- trigonal ScSiTe3 (P-31m): r2SCAN+D3(BJ)+SOC mean atomic volume 30.5 Å3/atom
- PdPt3Si4 (Cm): PET-OMat-S (machine-learned potential) mean atomic volume 15.3 Å3/atom
- orthorhombic PdMnP (Pmmn), parallel spin alignment: DFT-PBEsol mean atomic volume 12.8 Å3/atom
- rhombohedral ordered Hg0.25Zn0.75S0.75Te0.25 (R3m), -1.6% isotropic strain within the (0001) plane: N12 mean atomic volume 22.2 Å3/atom
- tetragonal CdBeSi2As4 (I-4): DFT-HSE06 mean atomic volume 21.3 Å3/atom
- Sc2MnCo3 (P-3m1): DFT-PBEsol mean atomic volume 13.3 Å3/atom
- tetragonal ordered Nb0.75Ta0.25Co (P4/mmm): DFT-PBEsol mean atomic volume 14.1 Å3/atom
- trigonal ordered WReSe2.5Te1.5 (P3m1): rev-vdW-DF2 mean atomic volume 22.1 Å3/atom
- delta-MoN (P63mc), at 15 GPa: PET-MAD-S 1.6 (machine-learned potential) mean atomic volume 9.6 Å3/atom [experimental value: MoN (P63mc) at ambient pressure: volume = 10.01 Å³/atom (diffraction)]
- cubic PoCl2 (Fm-3m): HISS mean atomic volume 28.0 Å3/atom [experimental value: PoCl2 (Pmmm): volume = 23.77 Å³/atom (diffraction)]
- rhombohedral InLi2CuF6 (R3): DFT-HSE06 mean atomic volume 11.6 Å3/atom
- Hg3Be2Se4Te (R3m): DFT-HSE06 mean atomic volume 25.4 Å3/atom
- tetragonal Rh5Cr (P4/mmm), -2.4% axial strain in the [100] direction: PET-OMat-S (machine-learned potential) mean atomic volume 13.5 Å3/atom
- tetragonal ordered Pb3CdTe0.5S0.5Se3 (I4mm): DFT-PBEsol mean atomic volume 27.2 Å3/atom
- monoclinic Mo2Ta2ZrC5 (C2/m), +3% isotropic strain within the (100) plane: DFT-PBEsol mean atomic volume 11.5 Å3/atom
- rhombohedral VTiN2 (R-3m): PET-OMat-S (machine-learned potential) mean atomic volume 9.2 Å3/atom
- Cd2Sn2STe3 (P4/mmm): DFT-r2SCAN mean atomic volume 28.3 Å3/atom
- orthorhombic BrF5 (Cmc21): rev-vdW-DF2 (remark: doubtful: two programs disagree under rev-vdW-DF2) mean atomic volume 15.6 Å3/atom
- monoclinic VMgF5 (C2/c): DFT-PBEsol mean atomic volume 11.9 Å3/atom
- rhombohedral Sn2NiPd3Sb6 (R-3): PET-MAD-S 1.6 (machine-learned potential) mean atomic volume 22.6 Å3/atom
- monoclinic SbTeSe4 (C2/m), ordered R-3m structure: rev-vdW-DF2 mean atomic volume 27.0 Å3/atom
- hexagonal ZnPo (P63mc): BLYP mean atomic volume 35.3 Å3/atom [experimental value: ZnPo (F-43m): volume = 31.39 Å³/atom (diffraction)]
- trigonal ordered Hg0.375Zn0.625S0.875Se0.125 (P3m1): DFT-PBEsol mean atomic volume 21.8 Å3/atom
- monoclinic Ga8Ni3CoCa4 (Cm): DFT-HSE06 mean atomic volume 18.1 Å3/atom
- rhombohedral HfCdO3 (R-3): DFT-PBEsol mean atomic volume 13.0 Å3/atom
- orthorhombic NbHf3O8 (Cmmm), +1.5% axial strain in the [010] direction: PET-MAD-S 1.6 (machine-learned potential) mean atomic volume 10.7 Å3/atom
- LaAlH6 (R-3m): DFT-PBEsol mean atomic volume 9.1 Å3/atom
- chalcopyrite SnCdP2 (I-42d), +3% isotropic strain within the (001) plane: DFT-HSE06 mean atomic volume 26.1 Å3/atom
- vacancy-ordered double perovskite OsK2Br6: DFT-r2SCAN mean atomic volume 30.8 Å3/atom [experimental value: volume = 30.35 Å³/atom (diffraction)]
- orthorhombic AlKO2, +1.6% isotropic strain within the (001) plane: MACE-MPA-0+D3(BJ) (machine-learned potential) mean atomic volume 14.7 Å3/atom [experimental value: unstrained AlKO2 (Pbca): volume = 14.35 Å³/atom (diffraction)]
- PtFe6Ni7 (P4/mmm), at 6 GPa: PET-OMat-S (machine-learned potential) mean atomic volume 11.3 Å3/atom
- rhombohedral NbAu2Se (R-3m): HISS mean atomic volume 20.3 Å3/atom